Calculated properties

Compound; Space group; Method; V/N [Å³/atom]; experiment
NaBaIrH6; F-43m; DFT (r2SCAN); 13.1; -
Cd5Cl10S4Zr2; No. 3; HSE06+D3; 25.9; -
O3RbW; No. 221; DFT (r2SCAN); 12.5; -
BaZnAlI7; P1; r2SCAN+rVV10; 42.9; -
NbPt3; No. 11; DFT (r2SCAN); 15.7; volume = 15.35 Å³/atom (diffraction)
MoPb12S2; R3m; r2SCAN+rVV10; 27.8; -
hafnon (hafnium orthosilicate); -; DFT (r2SCAN); 10.8; volume = 10.73 Å³/atom (diffraction)
Cd2HfCl6; P-1; HSE06+D3; 25.3; -
MgO6Sn2Sr; No. 162; hybrid DFT (HSE06); 14.7; -
Ag7Sb; No. 187; DFT (r2SCAN); 18.3; -
NbRuAs; F-43m; DFT (r2SCAN); 17.4; -
B2F2O4Zr; No. 38; hybrid DFT (HSE06); 15.3; -
BeCaGe; No. 187; r2SCAN+rVV10; 19.3; -
CSe2Ta2; No. 166; optB86b-vdW; 17.3; -
YRuPO; P4/nmm; DFT (r2SCAN); 15.6; -
LiNaTe; No. 186; r2SCAN+rVV10; 23.7; LiNaTe (Pnma): volume = 25.07 Å³/atom (diffraction)
RbMg2InCl6; Fm-3m; HSE06+D3; 24.2; -
BeNi2Zn2; No. 139; DFT (r2SCAN); 10.9; -
Cu2SnS3 (dicopper tin trisulfide); No. 9; DFT (r2SCAN); 20.0; volume = 20.11 Å³/atom (diffraction)
molybdomenite (lead selenite); -; DFT (r2SCAN); 16.0; volume = 15.93 Å³/atom (diffraction)
AsAuK2Mn; No. 129; r2SCAN+rVV10; 26.2; -
CaSiBr; P63/mmc; r2SCAN+rVV10; 25.9; -
Sr2Pd2Cd; Immm; r2SCAN+rVV10; 25.0; -
BePtSe2; P42/mmc; DFT (r2SCAN); 19.4; -